With PET-MAD-S 1.6 (machine-learned potential), we obtain for CdSr3F8 (space group C2/m) an arithmetic mean of the Voigt and Reuss shear moduli of 28.40 GPa, an E_Hill of 76.26 GPa, an isotropic Poisson ratio (VRH) of 0.343, a polycrystalline P-wave velocity of 4.997 km s⁻¹, a transverse acoustic velocity vT in polycrystalline form of 2.444 km s⁻¹ and a Debye temperature from elastic wave velocities of 328.9 K.

Calculations on CuMn2InTe4 (space group I-42m) with PBEsol+U yield a maximum spin magnetic moment on a single atom of 4.464 μB.

With LAK, we obtain for SnSi4C5 (space group R3m) (-1.5% biaxial strain in the (0001) plane) an average electron effective mass of 0.39 m0.

With HSE06@PBE, we obtain for CdIn2S4 (space group Aem2) a calculated band gap Eg of 2.17 eV. Experimentally, CdIn2S4 (Fd-3m) has a band gap of 2.35 eV (single crystal, room-temperature optical absorption).

Calculations on Ga5P4As (space group R3m) with DFT (PBEsol) yield a calculated lowest direct bandgap of 1.279 eV. Experimentally, GaP0.8As0.2 (alloy, F-43m) has a smallest direct gap of 2.44 eV (polycrystal, 1e+17 carriers per cm³, 300 K, electroreflectance).

Calculations on Ti8Fe7Al15 (space group Imm2) with DFT (PBE) yield a volume per atom of 14.2 Å³/atom.

Calculations on Ti3C2Ta (space group P63/mmc) with DFT (PBEsol) (remark: without LO-TO splitting) yield a maximum zone-center phonon frequency (no LO-TO splitting) of 676 1/cm.

With DFT (PBEsol), we obtain for Ti3Mo3C2P4 (space group P-3m1) an E_form of -0.69 eV atom⁻¹.

Calculations on MoAs2 (molybdenum diarsenide) (space group C2/m) (started as C2) with DFT (PBEsol) yield a smallest separation between any molybdenum atom and another atom of 2.561 Å.

Calculations on SrAl2Ga2 (space group P-3m1) with RPBE (remark: doubtful: the k-mesh, or the interpolation on it, may be too coarse) yield a volume per atom of 25.5 Å³/atom.

Calculations on TaInS2 (space group P-6m2) (+1% uniaxial strain along [1-100]) with DFT (PBE) yield a volume per atom of 21.7 Å³/atom.

Calculations on In5GaAlN7 (space group R3m) (+2.4% biaxial strain in the (0001) plane) with DFT (PBE) yield an E(ε) − E(0) of 13.52 meV atom⁻¹ and a mean in-plane stress σ∥ (positive = tensile) of 5.993 GPa.